Task: estimate the PET-OMat-S (machine-learned potential) result for 3C-SiC (+2.4% uniaxial strain along [001], other dimensions held).
Answer: strain energy per atom 7.116 meV/atom and σ_uniaxial (tensile > 0) 8.993 GPa

Task: estimate the rVV10 result for Au (Im-3m).
Answer: cell volume per atom 18.7 Å3/atom
When Au (Fm-3m) is measured, the volume is 16.88 Å³/atom (293 K, diffraction).

Task: estimate the DFT (r2SCAN) result for YInN2 (#123) (-1% biaxial strain in the (001) plane).
Answer: cell volume per atom 13.6 Å3/atom

Task: estimate the DFT (PBEsol) result for Pb2HfNbO6 (#123).
Answer: density ρ 9.600 g/cm3, average distance from each atom to its closest neighbor 2.189 Å, unit cell dimension a 5.761 Å, cell parameter along the c axis 4.075 Å and average of the 6 shortest interatomic distances from the Nb site 2.015 Å

Task: estimate the hybrid DFT (HSE06) result for a sheet of GaTe.
Answer: calculated bandgap 2.11 eV

Q: What does PBE+D3(BJ) give for VPt2Se4Te2 (C2/m) (+0.8% uniaxial strain along [010])?
A: The cell volume per atom is 21.7 Å3/atom.

Task: estimate the PBE+D3(BJ) result for Al2PAs (#31) (remark: doubtful).
Answer: average electron effective mass 0.32 mₑ

Task: estimate the DFT (PBE) result for a sheet of GeIn2Te4 (on the lattice of GeBi2Te4).
Answer: work function Φ 5.23 eV

Task: estimate the DFT (PBE) result for Sr2CaTi2O7 (I4mm) (+0.75% shear strain between [001] and [110]) (remark: doubtful: the cells may differ in a second way, such as a distortion that only some of them made, so their differences needn't come from the stated change).
Answer: directional harmonic mean hole mass ⟨1/m_h*⟩⁻¹ 1.374 mₑ, strain energy per atom -0.465 meV/atom and shear stress τ 0.158 GPa

Task: estimate the rev-vdW-DF2 result for TiTaNbC3 (#156).
Answer: cell volume per atom 10.9 Å3/atom

Q: What does DFT (PBEsol) give for TaNbV2N4 (#25) (+2% biaxial strain in the (001) plane)?
A: The near-Fermi-level density of states (DOS, window half-width ≈ 0.2 eV) is 0.106 states/eV per atom, the strain energy per atom is 17.95 meV/atom and the average of the two in-plane principal stresses (tension taken as positive) is 14.84 GPa.

Task: estimate the SevenNet-0+D3(BJ) (machine-learned potential) result for GaAl2B3N6 (#8).
Answer: cell volume per atom 8.2 Å3/atom

Q: What does PBE+D3(BJ) give for NbWSe3Te (#156) (+2.25% biaxial strain in the (0001) plane)?
A: The cell volume per atom is 22.3 Å3/atom.

Task: estimate the DFT (r2SCAN) result for RuNi3Sn4 (#146).
Answer: near-Fermi-level density of states (DOS, window half-width ≈ 0.2 eV) 0.459 states/eV per atom

Q: What does DFT (PBEsol) give for NaFeO2 (#12)?
A: The enthalpy of formation is -1.43 eV/atom.
In experiments on Na2Fe2O4 (phase not stated), the formation enthalpy is -1330.5 kJ/mol (298 K).

Q: What does DFT (PBEsol) give for Ag3PS4 (#31)?
A: The average electron effective mass is 0.19 mₑ.